Calculated properties

Crystal & Symmetry & experiment & Functional & Result \\
\hline
YMnTe3 & C2/m & - & r²SCAN+rVV10 & formation energy from the elements -1.04 eV per atom \\
Li2BeF4 & Fd-3m & Li2BeF4 (R-3): formation enthalpy -2274 kJ/mol, or -3.367 eV/atom (298 K) & r²SCAN+rVV10 & formation energy from the elements -3.35 eV per atom \\
OsRe$_{4}$C & P$\bar{3}$m1, #164 & - & DFT-r2SCAN & average volume per atom 13.0 Å^3/atom \\
Ir$_{6}$Ge & P2$_{1}$/m, #11 & - & DFT-r2SCAN & net spin moment 0.00 μB per atom \\
SrMg5Ge3 & P63/mmc & - & DFT-r2SCAN & average volume per atom 25.6 Å^3/atom \\
calcite-type InBO$_{3}$ & R$\bar{3}$c, #167 & volume 10.36 Å³/atom (296 K, diffraction) & DFT-r2SCAN & average volume per atom 10.5 Å^3/atom \\
ZrSbAs & P4/nmm & - & r²SCAN+rVV10 & computed VBM–CBM gap 0.00 eV \\
CuNiNb$_{6}$(211) & Pm$\bar{3}$, #200 & - & DFT-r2SCAN & workfunction 3.90 eV \\